Crystal, Space group, System, Method, Remark, Result, expt.
Hf2GeNbO8, "Pmm2, orthorhombic", -, PBE+U, doubtful, electronic DOS in a window of about ±0.4 eV centered on the Fermi energy 0.202 states/eV per atom, -
YScN2, "P4/mmm, tetragonal", -, PET-OMat-S (machine-learned potential), -, volume 13.2 Å³/atom, -
GaAlSb2, P2/m, -, GGA-PBEsol, -, elastic-constant Debye temperature T_D 251.1 K, -
Mo6PbSe4S4, "P-1, triclinic", +0.5% (001) biaxial strain, GGA-PBE, "doubtful: the average over energy may be far from the value at the Fermi level itself, and can even change the other way", electronic DOS in a window of about ±0.4 eV centered on the Fermi energy 0.458 states/eV per atom, -
hexagonal close-packed Ni, -, -, EAM (force field), -, volume 10.9 Å³/atom, "Ni (Fm-3m): volume 10.94 Å³/atom (293 K, diffraction)"
In3Ga2AlSb6, "Cm, monoclinic", -, PET-MAD-S 1.6 (machine-learned potential), -, formation energy from the elements -0.22 eV per atom, -
Pb3GeSi2N8, "Pm, monoclinic", -, GGA-PBEsol, -, Pb-site bond length averaged over the 4 nearest neighbours 2.144 Å, -
InVP2Br2, P-6m2, -, DFT-LDA, -, electronic DOS in a window of about ±0.2 eV centered on the Fermi energy 0.533 states/eV per atom, -